[DFT (PBEsol)] titanium aluminium carbide 312 MAX phase, +1.5% biaxial strain in the (0001) plane: cell volume per atom = 12.7 A^3/atom
[r2SCAN meta-GGA] LaZn2 intermetallic (Imma): lattice constant a = 4.674 Å, unit cell dimension b = 7.622 Å, c = 7.432 Å, crystallographic density Dx = 6.765 g/cm3, average nearest-neighbor distance ⟨dNN⟩ = 2.794 Å; vs experimental value: a = 4.677, b = 7.615, c = 7.749 Å (diffraction, on the paper's own axes)